DFT results

Calculations on tetragonal VRu3Ge2 (P4/mmm) with HSE yield a computed band-gap energy of 0.00 eV.
With HSE, we obtain for monoclinic ordered Cu2HgGeTe1.5S2.5 (Pm) a computed band-gap energy of 0.42 eV.
Calculations on the (001) surface of Ni3Si4 (C2/m) (9.0 Å film) with HSE yield a computed band-gap energy of 0.00 eV.
With GGA-PBEsol, we obtain for tetragonal RhCuNi2Pd2 (I4mm) a computed band-gap energy of 0.00 eV.
With r²SCAN, we obtain for the (111) surface of Ir3Rh (Pm-3m) (8.8 Å film) a computed band-gap energy of 0.00 eV.
Calculations on tetragonal TaRuRhGa (I-4m2) with HISS yield a computed band-gap energy of 0.00 eV.
Calculations on tetragonal LaIr2B2C (I4/mmm) with v2-sregTM yield a computed band-gap energy of 0.00 eV.
Calculations on tetragonal Co3Cu (P4/mmm) with HSE yield a computed band-gap energy of 0.00 eV.
With AM05, we obtain for a (010) film of Ta5Ru (about 14 Å thick ({110} on the underlying cubic axes)) a computed band-gap energy of 0.00 eV.
With PBEsol+D3, we obtain for orthorhombic Be2CdSe3 (Fdd2) a computed band-gap energy of 2.25 eV.
Calculations on monoclinic CaZrAsPO8 (Cm) with r²SCAN+rVV10 yield a computed band-gap energy of 4.00 eV.
With GGA-PBEsol, we obtain for tetragonal AgCd2GaS4 (I-42m) a computed band-gap energy of 0.89 eV. Measurements on AgCd2GaS4 (Pmn21) find a band gap of 2.28 eV (single crystal, 297 K, optical absorption edge).
Calculations on BaSrPt2Pb6 (Amm2) with SCAN yield a computed band-gap energy of 0.00 eV.
With HSE, we obtain for a (11-20)-oriented surface of rhombohedral ordered In0.2Ga0.2Al0.6Sb (R3m) (8.8 Å thick) a computed band-gap energy of 1.28 eV.
Calculations on marcasite-type RuN2 with TM yield a computed band-gap energy of 0.00 eV.
With HSE, we obtain for monoclinic Zr4AsS5 (C2/m) a computed band-gap energy of 0.00 eV.
Calculations on Cd2SeTe (Cm) with MS1 yield a computed band-gap energy of 0.49 eV.
With LDA, we obtain for tetragonal IrNi3 (P4/mmm) a computed band-gap energy of 0.00 eV.
Calculations on a (110)-oriented surface of tetragonal LaYInGa (P4mm) (13.0 Å thick) with optPBE-vdW yield a computed band-gap energy of 0.00 eV.
Calculations on a (100)-oriented surface of tetragonal SrAg2Te2 (I4/mmm) (4.2 Å thick) with HSE yield a computed band-gap energy of 1.03 eV.
Calculations on a (110)-oriented surface of tetragonal ordered W1.5Mo0.5Cr (P4/mmm) (6.5 Å thick) with r²SCAN+rVV10 yield a computed band-gap energy of 0.00 eV.
With HSE, we obtain for the (11-20) surface of CaMgAu2 (R-3m) (7.0 Å film) a computed band-gap energy of 0.00 eV.
With optB88-vdW, we obtain for a (110)-oriented surface of tetragonal MgZrPd2 (P4/mmm) (6.8 Å thick) a computed band-gap energy of 0.00 eV.
Calculations on a (110)-oriented surface of tetragonal PtPd4Cu4 (I4/mmm) (11.4 Å thick) with HSE yield a computed band-gap energy of 0.00 eV.